First-principles data

| Compound | Symmetry | Case | Theory | Remark | Result | experimental value |
|---|---|---|---|---|---|---|
| HfSn4S3Se7 | P3m1 | Fe substituting for Sn (site 3 of 4), 1 in 12 | HSE06 hybrid DFT | - | theoretical HOMO-LUMO gap 0.000 eV; net spin magnetisation per cell 2 μ_B; largest local spin magnetic moment μ_spin 2.988 μ_B | - |
| Ti₆Bi₂N (titanium bismuth nitride) | - | (0001)-oriented film, roughly 14 angstroms thick, using the ordered phase's crystallographic axes, outermost bismuth atoms replaced by antimony | DFT-LDA | - | magnetic moment 0.00 μB per atom | - |
| tetragonal Sc₃AuGa₂ intermetallic | P4/mmm | (110)-oriented surface, film thickness 7.2 Å | HSE06 hybrid DFT | doubtful: it includes the strain energy of another functional's geometry | surface formation energy 1.21 J m⁻² | - |
| PbTe2 | Pnnm | (001) surface, 4.7 Å film | SCAN | - | electron affinity 3.69 eV | - |
| tetradymite-type Sb2SeTe2 | R-3m | Fe substituting for Sb, 1 in 14 | mBEEF | - | net spin magnetisation per cell 5.002 μ_B; largest local spin magnetic moment μ_spin 3.643 μ_B | - |
| zinc-blende boron phosphide | - | Bi substituting for P, 1 of 27 replaced | WC | doubtful: it includes the strain energy of another functional's geometry | energy of substitution 4.07 eV | - |
| tetragonal Ag₆Al intermetallic | I4/mmm | - | GGA-PBEsol | without LO-TO splitting | highest Γ-point phonon frequency 253 cm-1 | - |
| NbPd | - | (100) film, about 9 Å thick (on the ordered crystal's own axes), with Hf for the outermost Nb | HSEsol | - | theoretical band gap Eg 0.00 eV | - |
| Sr3P2 | P-3m1 | (10-10) surface, 8.8 Å film | HISS+SOC | - | theoretical minimum direct energy gap 0.480 eV | - |
| rhombohedral CsNa₂Bi intermetallic | R3̄m | - | r2SCAN meta-GGA | - | lattice parameter along the a axis 5.457 Å; c-axis length 19.16 Å | - |
| ZrVMn4 | F-43m | - | DFT-LDA | - | density of states within about 0.4 eV of the Fermi energy 1.632 states/eV per atom; degree of spin polarisation around EF 11.34 %; largest local spin magnetic moment μ_spin 0.705 μ_B | - |
| HfSeTe | Cm | sheet, 2 layers | DFT-LDA | - | theoretical band gap Eg 0.00 eV | - |
| tetragonal YCo₂Ge₂ (yttrium cobalt germanide) | P4/nmm | - | GGA-PBEsol | - | elastic tensor component C33 205.6 GPa; elastic tensor component C44 67.86 GPa; Hill-averaged Poisson ratio 0.334; polycrystalline longitudinal sound velocity 5.382 km/s; transverse sound velocity vt of the polycrystalline aggregate 2.688 km/s; elastic-constant Debye temperature TD 362.5 K | YCo2Ge2 (I4/mmm): Debye temperature = 400 K (single crystal, calorimetric, relaxation calorimetry) |
| CaLa2O2 | I4/mmm | (100) surface, 8.2 Å film | HSE06 hybrid DFT | - | theoretical band gap Eg 0.00 eV | - |
| monoclinic ZnCd₄S₃Se₂ | Cm | - | HSE06 hybrid DFT | - | volume 25.6 Å³ per atom | - |
| tetragonal InGa₅Al₂N₈ (indium gallium aluminum nitride) | P4̄m2 | neutral native Al interstitial, vs. pure elements, 32 atoms/cell | r2SCAN meta-GGA | - | energy of formation 6.08 eV | - |